{"formula": "CsTaAs2", "sg": "I-42d", "xc": "HSE06", "theoretical electronic band gap [eV]": 0.51}
{"formula": "Pb2GaTaO6", "sg": "Fm-3m", "xc": "HSE06", "theoretical min. direct gap [eV]": 3.81}
{"formula": "ruthenium tetraphosphide", "sg": "C2221", "measured": "RuP4 (r, CdP4 type, P21/c): band gap = 0.38 eV (powder, 300 to 500 K, thermal gap, twice the resistivity activation energy, resistivity vs temperature)", "xc": "HSE06", "theoretical min. direct gap [eV]": 1.97}
{"formula": "ZnFe3O2(PO4)2", "sg": "P21/m", "xc": "r2SCAN+U", "current spin polarization along the optimal direction [%]": 0.0, "max. AM spin splitting [eV]": 0.00, "mean altermagnetic band splitting [eV]": 0.000, "stabilization energy of the best altermagnetic state over the best non-altermagnetic state [meV per magnetic atom]": -16.8}
{"formula": "Ba2SrWO6", "sg": "C2/m", "xc": "r2SCAN+rVV10", "density [g/cm^3]": 6.81, "energy above the lowest-energy combination of other phases [meV/atom]": -33, "cohesion energy [eV atom⁻¹]": 6.25}
{"formula": "TlNbOCl4", "sg": "C2", "xc": "r2SCAN+rVV10", "magnetic moment [μB per atom]": 0.00}
{"formula": "α-chromium orthophosphate", "xc": "r2SCAN+U+rVV10", "theoretical min. direct gap [eV]": 2.98}
{"formula": "RbGdTe4", "sg": "P4/nbm", "measured": "volume = 35.29 Å³/atom (diffraction)", "xc": "r2SCAN+rVV10", "cell volume per atom [Å3/atom]": 35.4}
{"formula": "Mo7B2C3", "sg": "C2/m", "xc": "r2SCAN", "bulk elastic modulus [GPa]": 316}
{"formula": "CsMnFeS3", "sg": "C2221", "xc": "HSE06", "theoretical min. direct gap [eV]": 1.98}
{"formula": "marcasite-type nickel diselenide", "sg": "Pnnm", "measured": "density = 6.72 g/cm³ (kullerudite, calculated from cell, X-ray)", "xc": "r2SCAN", "density [g/cm^3]": 6.43, "energy above the lowest-energy combination of other phases [meV/atom]": -32, "cohesion energy [eV atom⁻¹]": 3.56}
{"formula": "rubidium silicofluoride", "sg": "Fm-3m", "measured": "density = 3.332 g/cm³", "xc": "r2SCAN0", "theoretical min. direct gap [eV]": 10.99, "density [g/cm^3]": 3.55}
{"formula": "SmNiO2(OH)", "sg": "Pmc21", "xc": "r2SCAN+U", "cell volume per atom [Å3/atom]": 10.1}
{"formula": "CsMgFeS3", "sg": "Ama2", "xc": "r2SCAN linear response", "magnon bandwidth from linear-response theory [meV]": 214, "paramagnetic Curie temperature θp from linear-response theory [K]": -1986, "linear-response magnon speed [km s⁻¹]": 93.3}
{"formula": "Pb3Mo2F12", "sg": "P-6", "xc": "PBEsol", "enthalpy of formation [eV atom⁻¹]": -2.26}
{"formula": "lanthanum diiodide", "sg": "F-43m", "xc": "r2SCAN+rVV10", "density [g/cm^3]": 5.29, "energy above the lowest-energy combination of other phases [meV/atom]": 52, "cohesion energy [eV atom⁻¹]": 3.98, "N(EF) [per eV per atom]": 0.37}
{"formula": "TlLu(CO3)2", "sg": "R-3", "xc": "PBE0", "enthalpy of formation [eV atom⁻¹]": -2.00}
{"formula": "Fe4Ni5Ge3", "sg": "I-4m2", "xc": "r2SCAN", "density [g/cm^3]": 8.69, "energy above the lowest-energy combination of other phases [meV/atom]": 45, "cohesion energy [eV atom⁻¹]": 4.60, "N(EF) [per eV per atom]": 0.52}
{"formula": "Rb2Au7", "sg": "P-3m1", "xc": "r2SCAN", "magnetic moment [μB per atom]": 0.00}
{"formula": "RaMn2Bi2", "sg": "P-3m1", "xc": "r2SCAN", "maximum atomic magnetic moment μ_max [μ_B]": 4.38, "saturation magnetic polarisation Js [T]": 0.00, "energy change from FM to the most stable non-FM ordering [meV per magnetic atom]": -164}
{"formula": "TlRuO3", "sg": "P-31m", "xc": "r2SCAN", "density [g/cm^3]": 5.28, "energy above the lowest-energy combination of other phases [meV/atom]": 12, "cohesion energy [eV atom⁻¹]": 4.42}
{"formula": "Na2NiCoO4", "sg": "P2/m", "xc": "r2SCAN+U", "absolute spin polarisation at the Fermi level [%]": 100}
{"formula": "NbMn4Al8", "sg": "I4/mmm", "xc": "r2SCAN", "density [g/cm^3]": 4.64, "energy above the lowest-energy combination of other phases [meV/atom]": 112, "cohesion energy [eV atom⁻¹]": 3.95, "N(EF) [per eV per atom]": 0.55}
{"formula": "SrPbFe2O6", "sg": "Fm-3m", "xc": "r2SCAN+rVV10", "density [g/cm^3]": 7.40, "energy above the lowest-energy combination of other phases [meV/atom]": 23, "cohesion energy [eV atom⁻¹]": 5.08, "N(EF) [per eV per atom]": 0.17}